Within r²SCAN, yttrium orthoaluminate(0 0 1) surface (No. 62) (thickness t = 5.2 Å) is found to have a computed energy band gap of 4.01 eV.
Within HSE, a neutral barium antisite on the magnesium site in BaMg<sub>2</sub>InGa (No. 107) (supercell size: 25 atoms) is found to have an electronic density of states near the Fermi level (within about 0.4 eV) of 0.425 states/eV per atom.
A ruthenium substitutional on zinc in CZTS (No. 82) (site fraction 1/5) was studied in r²SCAN, where its total spin moment per cell equals 2 Bohr magnetons and its highest spin moment of any atom equals 1.191 Bohr magnetons.
TaFe<sub>4</sub>Al<sub>3</sub> (No. 123) was studied in GGA-PBEsol, where its lowest zone-centre optic mode frequency (negative when imaginary) equals 95.56 cm⁻¹.
Rb<sub>4</sub>Cu<sub>3</sub>AuO<sub>8</sub> (No. 8) was studied in MACE-MPA-0 (machine-learned potential), where its formation energy per atom equals -1.08 eV per atom.
Within HSE, the (100) surface of InMnF3 (C2/m) (21.6 Å film) (remark: not the ground state) is found to have a surface formation energy of 0.19 J m-2.
Within GGA-PBEsol, Hf<sub>2</sub>FePtSb<sub>2</sub>(1 1 0) surface (No. 122) (thickness t = 6.6 Å) is found to have an average nearest-neighbour interatomic distance of 2.561 Å, a geometric slab thickness excluding atomic radii of 4.768 Å and a shortest interatomic distance of 2.494 Å.
orthorhombic copper germanate was studied in r2SCAN+D3(BJ), where its mass density equals 5.225 g/cm3, its average nearest-neighbour interatomic distance equals 1.792 Å, its unit-cell edge length a equals 8.210 Å, its lattice parameter b equals 2.944 Å, its unit-cell parameter c equals 4.843 Å and its mean Ge–neighbor distance (4 nearest neighbors) equals 1.764 Å. Experiment gives it a density of 5.11 g/cm³ and a = 8.5, b = 2.93, c = 4.8 Å (diffraction, on the paper's own axes).